DFT results

With r²SCAN, we obtain for Zr2Ti3Ge4 [Pnma] a modulus of rigidity (G) of 95 GPa and an elastic modulus (E) of 233 GPa.
Calculations on Ga3VO7 [R3m] with r²SCAN yield a modulus of rigidity (G) of 58 GPa and an elastic modulus (E) of 155 GPa.
Calculations on Cr2O(PO4) [C2/c] with HSE yield a calculated smallest direct gap of 2.72 eV, a ρ_calc of 4.00 g/cc and a formation energy ΔEcp relative to the most competing phases of 21 meV per atom.
With r²SCAN, we obtain for KTaOCl4 [C2] a formation enthalpy of -2.13 eV per atom.
Calculations on Ag2CdGeSe4 [I-4] with HSE yield a calculated bandgap of 1.17 eV.
With r²SCAN, we obtain for Fe8Ga [R-3] a modulus of rigidity (G) of 75 GPa and an elastic modulus (E) of 196 GPa.
With r²SCAN, we obtain for KH2PO3S [Cm] a formation enthalpy of -1.63 eV per atom.
With r²SCAN, we obtain for RbSrBr3 [Cmcm] a bulk modulus B0 of 17 GPa.
Calculations on K2SrCd2O4 [C2/m] with r²SCAN yield a modulus of rigidity (G) of 27 GPa and an elastic modulus (E) of 70 GPa.
Calculations on B1 barium oxide with r2SCAN+rVV10 yield a volume per atom of 21.0 Å^3/atom.
With r²SCAN, we obtain for Ru5ZnSi4 [P4/mmm] a ρ_calc of 9.03 g/cc, a formation energy ΔEcp relative to the most competing phases of 5 meV per atom, an E_coh per atom of 5.74 eV per atom and a D(EF) of 0.31 per eV per atom.
Calculations on MnAlB4 [P6/mmm] with r²SCAN yield a modulus of rigidity (G) of 149 GPa and an elastic modulus (E) of 352 GPa.
With r²SCAN, we obtain for Mn13Si3 [P4mm] a calculated bandgap of 0.00 eV.
Calculations on hexagonal iron monostannide with r²SCAN yield a volume per atom of 18.4 Å^3/atom. Experiment gives it a volume of 18.15 Å³/atom (diffraction).
With r²SCAN, we obtain for fcc mercury [Fm-3m] a volume per atom of 27.6 Å^3/atom. As measured, Hg (P21/c) has a volume of 45.13 Å³/atom (diffraction).
Calculations on V2Al [Fmmm] with r2SCAN+DMFT at 600 K with a fixed double counting yield a magnetic-ion character at the poorer band edge in DMFT, set to 0 if gapless or if a wide band determines the gap of 0.00 %.
With r2SCAN+DMFT at 600 K, paramagnetic, we obtain for BaV4O9 [P4/n] (double counting: following, bands: r2scan, kelvin: 600) a PM-phase electronic gap within DMFT of 1.66 eV, a largest PM-state long-lived site magnetic moment along one axis calculated with DMFT of 1.01 μ_B and a largest single-axis instantaneous local moment from dynamical mean-field theory of 1.59 μ_B.
Calculations on Ni2Ge3O8 [C2/m] with r2SCAN+U yield a volume per atom of 10.2 Å^3/atom.
Calculations on lanthanum borate (LaBO3) [Pnma] with r²SCAN yield a modulus of rigidity (G) of 52 GPa and an elastic modulus (E) of 135 GPa.
With r2SCAN+rVV10, we obtain for a (001) slab of silver selenate (Ag2SeO4) [Fddd] a surface formation energy of 0.46 J m⁻².
Calculations on Sc2TeSe2 [Fddd] with r²SCAN yield a calculated bandgap of 0.43 eV.
With diffusion Monte Carlo on cohesion (with LDA's fixed nodes, against r2SCAN), we obtain for lithium strontium phosphate (LiSrPO4) [P6_1] a DMC correction to the cohesive energy of -0.05 eV per atom.
With r2SCAN+U, we obtain for Sr2CoSi2O7 [P-42_1m] a formation enthalpy of -3.02 eV per atom.
Calculations on MnFeAl4 [P4/mmm] with r2SCAN+DMFT at 600 K with a fixed double counting, paramagnetic yield a DMFT gap in the paramagnetic phase of 0.0 eV and a largest single-axis instantaneous local moment from dynamical mean-field theory of 2.16 μ_B.
Calculations on the (105) surface of Th3Bi2N2 [I4/mmm] with r²SCAN yield a surface formation energy of 0.73 J m⁻².
Calculations on Ca5La3S8 [R-3m] with r²SCAN yield a calculated bandgap of 0.00 eV.
Calculations on gamma-trititanium pentoxide with r2SCAN+U (remark: the magnetic order is undecided) yield a net spin moment of 0.25 μB/atom.
Calculations on PbNb6S8 [P-3] with r²SCAN yield a volume per atom of 18.3 Å^3/atom.
Calculations on MnFeSi2 [P2_1] with r²SCAN yield a volume per atom of 11.4 Å^3/atom.
Calculations on a (111) slab of Ti2MnRh [Fm-3m] (spin-unpolarized) with r²SCAN yield a surface formation energy of 3.07 J m⁻².
Calculations on a (211) slab of Bi16O25 [I-42m] with r2SCAN+rVV10 (remark: perhaps lowered by a distortion) yield a surface formation energy of 0.59 J m⁻².
Calculations on Ba2SiTe4 [P21/m] with derived from the RPA on the volume (on r2SCAN's orbitals) yield a ρ_RPA of 5.20 g/cc. When it is measured, the density is 5.2 g/cm³ (monoclinic, calculated from lattice parameters, X-ray).